Computed values

Crystal & Symmetry & System & experiment & Functional & Remark & Result \\
\hline
HfSSe$_{3}$Sn & P3m1, no. 156 & - & - & PBE+D3(BJ) & - & bulk modulus 36 GPa \\
B$_{4}$Fe$_{7}$Ni & Cmm2, no. 35 & - & - & vdW-DF-cx & - & net magnetic moment 0.99 μB/atom \\
O$_{2}$Ti & R32, no. 155 & - & O2Ti (TiO2(B)): band gap = 3.0 eV (n-type) & PBEsol & - & calculated band gap 3.59 eV \\
SnSi2O6 & C2 & - & - & PBE & without LO-TO splitting & highest zone-center phonon frequency 1057 cm-1 \\
hexagonal La2O3 & P-3m1 & +3% biaxial strain in the (0001) plane, other dimensions held & unstrained La2O3 (P-3m1): highest zone-centre phonon = 408 cm⁻¹ (single crystal, Raman spectroscopy) & PBEsol & without LO-TO splitting & highest zone-center phonon frequency 421 cm-1 \\
Pt2CuAl6 & P-3m1 & at 2 GPa & - & LDA & - & density of states within about 0.2 eV of the Fermi level 0.337 states/eV per atom \\
ordered AlSb$_{0.25}$P$_{0.25}$As$_{0.5}$ & Pm, no. 6 & ε$_{biax}$ = -3% in the (001) plane, all other strains zero & - & GFN1-xTB (tight binding) & - & energy relative to the unstrained cell 19.70 meV/atom; mean in-plane stress, positive in tension -4.705 GPa \\
forsterite (Mg$_{2}$O$_{4}$Si) & - & uniaxial ε_[100] = +1.5%, ε$_{⊥}$ = 0 & - & rigid-ion Morse (force field) & - & energy relative to the unstrained cell 1.248 meV/atom; uniaxial stress, positive in tension 2.445 GPa \\